First-principles data

## hexagonal MoCrC2 (space group P6_3/mmc), -0.5% biaxial strain in the (0001) plane
DFT (PBEsol) results
strain energy: 1.068 meV atom⁻¹
mean in-plane stress (negative in compression): -3.543 GPa

## LaIrIn5 (space group P4/mmm)
DFT (PBEsol) results
average volume per atom: 23.6 Å3/atom

## GeSi4C5 (space group I-4)
PET-OMat-S (machine-learned potential) results
VRH shear modulus G: 173.5 GPa
Hill-averaged Young's modulus: 402.5 GPa
C11: 395.4 GPa
C12: 81.13 GPa
C13: 115.5 GPa
C33: 360.5 GPa

## NaCl-type rubidium hydride
PBE0@PBE results
calculated VBM–CBM gap: 4.56 eV
experiment: band gap = 4.91 eV (powder, optical transmission)

## SiO2 (space group C2/c)
DFT (PBEsol) results
average volume per atom: 15.2 Å3/atom
experiment: SiO2 (P3121): volume = 12.58 Å³/atom (diffraction)

## trigonal In4GaAs3N8 (space group P3m1)
BLYP results
remark: doubtful: it includes the strain energy of another functional's geometry
ΔEf: 0.35 eV/atom

## 1T-platinum(IV) selenide (space group P-3m1)
DFT-LDA results
near-Fermi-level density of states (DOS, window half-width ≈ 0.2 eV): 0.242 states/eV per atom

## SnGe (space group P63mc)
GFN1-xTB (tight binding) results
VRH shear modulus G: 23.21 GPa
Hill-averaged Young's modulus: 62.21 GPa
C11: 97.83 GPa
C12: 51.17 GPa
C13: 43.65 GPa
C33: 112.8 GPa

## tetragonal Cs2LiInI6 (space group P4/mmm), at 0.5 GPa
DFT (PBEsol) results
ΔV/V: -3.123 %

## orthorhombic lanthanum orthotantalate (space group Cmmm)
r2SCAN meta-GGA results
mass density: 7.181 g cm⁻³
average nearest-neighbor distance: 2.053 Å
length of lattice vector a: 7.256 Å
unit-cell parameter b: 7.452 Å
lattice parameter c: 3.283 Å
average nearest-neighbor distance at the 6-coordinate La site: 2.390 Å

## tetragonal LaSc (space group P4/mmm)
DFT (PBEsol) results
calculated VBM–CBM gap: 0.00 eV

## trigonal Al2NAs (space group P3m1), on the lattice of Al2NP
PBE+D3(BJ) results
near-Fermi-level density of states (DOS, window half-width ≈ 0.2 eV): 0.282 states/eV per atom

## cubic AgSrLaTeO6 (space group F-43m)
r2SCAN meta-GGA results
calculated VBM–CBM gap: 0.73 eV

## La2NiAl8 (space group P4/mmm)
MS2 results
near-Fermi-level density of states (DOS, window half-width ≈ 0.4 eV): 0.379 states/eV per atom

## rhombohedral FeIr (space group R-3m)
r2SCAN meta-GGA results
maximum site-projected spin moment: 2.947 Bohr magnetons

## cubic ordered Si0.5Sn0.5 (space group Fm-3m)
r2SCAN meta-GGA results
average volume per atom: 22.2 Å3/atom